formula	symmetry	system	theory	remark	result	lab value
Ga$_{3}$P$_{2}$As	P3m1, trigonal	in the In$_{3}$P$_{2}$As lattice	PBE0	-	calculated smallest valence-to-conduction band gap at the same k-point 0.524 eV	-
carborundum	P3m1, trigonal	under biaxial strain of -1.5% in the (0001) plane	GW (G0W0@PBE)	-	calculated smallest valence-to-conduction band gap at the same k-point 2.928 eV	unstrained SiC (cubic, F-43m): smallest direct gap 6.0 eV (300 K)
KAuTe	P6$_{3}$/mmc, hexagonal	-	PET-OMAD-S (machine-learned potential)	-	volume per atom 30.8 Å^3/atom	volume 30.36 Å³/atom (diffraction)
ZrWC	P3m1, trigonal	-	DFT (PBEsol)	-	ρ 11.26 g/cm3; average distance from each atom to its closest neighbor 2.178 Å; unit-cell edge length a 3.114 Å; lattice constant c 5.039 Å; ⟨d$_{NN}$⟩ (Zr site, 3-fold coordination) 2.266 Å	-
KI	Fm-3m	-	DFT (PBEsol)	-	unit-cell edge length a 7.014 Å; ρ 3.196 g/cm3; average distance from each atom to its closest neighbor 3.507 Å; average distance from K to its 6 nearest neighbors 3.507 Å	a = 7.07 Å, density 3.127 g/cm³ (single crystal)
Ag$_{2}$AlInTe$_{4}$	I-4, tetragonal	-	optB88-vdW	-	electron band mass 0.06 m0	-
GaAl$_{2}$PSb$_{2}$	Cm, monoclinic	-	BLYP+D3	-	volume per atom 27.3 Å^3/atom	-
TiTaN$_{2}$	P-3m1, trigonal	-	DFT (PBEsol)	-	volume per atom 10.1 Å^3/atom	-
HfVGe2	P4/mmm	-	r2SCAN meta-GGA	not the ground state; doubtful	elastic constant C$_{44}$ 18.35 GPa; Poisson's ratio (Voigt–Reuss–Hill average) 0.343	-
Mg$_{3}$S$_{2}$Se	I-4m2, tetragonal	-	mBJ	-	electron band mass 0.32 m0	-
B$_{2}$NAs	P-4m2, tetragonal	under biaxial strain of +2% in the (001) plane	r2SCAN meta-GGA	-	unit-cell edge length a 3.051 Å; lattice constant c 4.241 Å; ρ 4.650 g/cm3; average distance from each atom to its closest neighbor 1.806 Å; distance from arsenic to the closest atom in its first coordination shell 1.987 Å; maximum first-shell bond length around arsenic 1.987 Å	-
Ca$_{2}$PI	R-3m, rhombohedral	-	DFT (PBEsol)	-	lowest zone-center optical phonon frequency (negative if imaginary) 70.88 cm-1; average lattice thermal conductivity at 300 K 2.463 W/(m K); lattice thermal conductivity κ$_{⊥}$ (normal to c) at 300 K 2.844 W/(m K); lattice thermal conductivity in the c direction at 300 K 1.701 W/(m K); average lattice thermal conductivity of the isotopically pure crystal at 300 K 2.473 W/(m K)	-